Simulation summary

carrollite (Co2CuS4), at 10 GPa by r²SCAN -> mean density of states in a window of roughly ±0.4 eV centred on EF 0.395 states/eV per atom
In4AsSb3 (P-4m2) by PBEsol -> unit-cell edge length a 4.537 angstrom, lattice constant c 12.82 angstrom, crystallographic density Dx 5.662 g cm⁻³, average nearest-neighbour interatomic distance 2.763 angstrom
CdSnO2 (P4/nmm), at 1 GPa by PBE+D3(BJ) -> electron effective mass m* 0.61 m0
SnSi9 (R3m) by PBE -> C44 47.35 GPa, Poisson's ratio from the Hill-averaged bulk and shear moduli 0.240, empirical Vickers hardness estimate 7.506 GPa, longitudinal sound velocity vl (polycrystalline) 7.162 km s⁻¹, isotropic aggregate VS 4.187 km s⁻¹, θD from elastic constants 495.2 K
NbZrN2 (P-6m2), +1% biaxial strain in the (0001) plane, other dimensions held by r²SCAN -> calculated E_gap 0.00 eV
VMnLa2O6 (P4/mmm) by PBE+U -> magnetic moment 0.60 μB per atom
tetragonal WSi2 (I4/mmm), +1.2% uniaxial strain along [110] by PET-OMAD-S (machine-learned potential) -> lowest zone-center optical phonon frequency (negative if imaginary) 241.1 cm-1
GeI2 (P42/mnm) by PET-OMAD-S (machine-learned potential) -> V/N 35.6 A^3/atom [lab value: GeI2 (P-6m2): volume 32.94 Å³/atom (diffraction)]
Ba2TiRuO6 (Fm-3m), started as I4/m by SevenNet-l3i5 (machine-learned potential) -> relative energy vs. the Fm-3m polymorph 0.00 meV per atom
RuGa2 (Fddd), on the lattice of RuAl2 by MACE-MPA-0 (machine-learned potential) -> arithmetic mean of the Voigt and Reuss shear moduli 91.72 GPa, E_Hill 241.6 GPa, Poisson's ratio from the Hill-averaged bulk and shear moduli 0.317, longitudinal sound velocity vl (polycrystalline) 5.966 km s⁻¹, isotropic aggregate VS 3.087 km s⁻¹, θD from elastic constants 428.6 K [lab value: unstrained RuGa2 (orthorhombic TiSi2 type, Fddd): Debye temperature 450 K (ceramic, from elastic constants, ultrasonic pulse echo)]
Sc4YLa3O12 (Im-3m) by SCAN -> calculated lowest direct bandgap 3.120 eV
CrCuS2 (R3m), +2% biaxial strain in the (0001) plane by PET-OMat-S (machine-learned potential) (remark: without LO-TO splitting) -> highest optical phonon frequency at Γ 386 cm-1